1. SnGe5Se5Te (space group P3m1), neutral Ge-on-Te antisite, 48-atom cell: HSE calculated widest gap near the Fermi level 0.208 eV, calculated gap between filled and empty levels 0.000 eV
2. Al8PdTi2 (space group P4/mmm, No. 123), Hf(Ti), 1 in 8: r2SCAN+SOC substitution energy 0.00 eV
3. ordered W0.5Mo0.5S0.5SeTe0.5 (space group P3m1, No. 156), neutral Se(Te) (site 1 of 2), 48-atom cell: HSE06+D3(BJ) calculated gap between filled and empty levels 0.000 eV
4. GaNiV4C2 (space group P-6m2, No. 187), Al(Ga), 1 in 4: r²SCAN lattice constant a 2.879 Å, lattice constant c 12.59 Å, mean distance from the doped site to its 12 nearest neighbours 2.790 Å, change in volume per atom 0.062 %
5. IrTi2Si2 (space group C2/m, No. 12): r2SCAN+rVV10 density of states within about 0.4 eV of the Fermi level 0.584 states/eV per atom
6. HfCuZn (space group P-6m2), (11-20) surface, 10.7 Å film: TASK work function 4.18 eV
7. ordered HfS0.25Se1.5Te0.25 (space group Cm, No. 8): rev-vdW-DF2 calculated widest gap near the Fermi level 0.289 eV, calculated gap between filled and empty levels 0.289 eV
8. GaInO3 II, Ir(Ga), 1 in 6: r2SCAN+D3(BJ)-ATM net spin moment of the cell 2 μB, largest spin moment on one atom 1.062 μB
9. alpha-GeS, ultrathin sheet, 1 layer: MS2 ionization energy 5.32 eV; vs experiment: GeS (orthorhombic (GeS-type, Pnma)): ionisation energy 5.7 eV (photoemission)
10. scheelite ZrGeO4, Zn(Ge), 1 in 4: HISS (remark: doubtful: the cell isn't fully relaxed) calculated widest gap near the Fermi level 3.438 eV, calculated gap between filled and empty levels 2.703 eV, net spin moment of the cell 2 μB, largest spin moment on one atom 0.786 μB
11. SnCdAsSb (space group R3m, No. 160): r2SCAN+SOC calculated band gap 0.00 eV
12. ordered Zr0.5Ti0.5Ge2O6 (space group C2, No. 5), neutral V(Ge) (site 1 of 2), 36-atom cell, from the pure elements: PET-OMat-S (machine-learned potential) formation energy 9.27 eV